r²SCAN, from the Fermi surface predicts that GaTi2Sb3 in P-4m2 has a directionally averaged Drude plasma energy of 3.54 eV.
In experiments on SnAuLi (P63/mmc), the volume is 19.01 Å³/atom (diffraction). r2SCAN gives SnAuLi in F-43m a V/N of 21 Å3/atom.
a symmetry test for polarity (on r²SCAN+rVV10's structure) gives LaAsTe in Pnma an intrinsic ferroelectric switching field Esw of 0.0 MV/cm.
In experiments on ThSi2 (P6/mmm), the superconducting temperature is 2.41 K (β, C32). isotropic Eliashberg theory in r²SCAN predicts that thorium disilicide (ThSi2) in P6/mmm has a superconducting critical temperature Tc (isotropic Migdal–Eliashberg, r2SCAN) of 0.5 K.
r2SCAN predicts that Ni3LaH6 in R-3m has a ΔHf of -0.2 eV per atom.
r²SCAN+rVV10 gives BeBF5 in Cc a decomposition energy ΔEd (compound minus competing phases) of 17 meV per atom.
Experimentally, VCu3S4 (P-43m) has a volume of 19.59 Å³/atom (diffraction). r²SCAN+rVV10 gives sulvanite (VCu3S4) a V/N of 19 Å3/atom.
r2SCAN predicts that potassium bicarbonate (KHCO3) in P1 has a V/N of 13 Å3/atom.
r2SCAN predicts that Ca8Sb4H2O in I4/mmm has a ΔHf of -1.4 eV per atom.
HSE06 predicts that SbF3 in Ama2 has a calculated minimum direct band gap of 6.36 eV.
r2SCAN gives NiY2Ca6Ge in Amm2 a V/N of 35 Å3/atom.
r²SCAN+rVV10 predicts that RuLiAs in P4/nmm has a magnetic moment per atom of 0.0 μB/atom.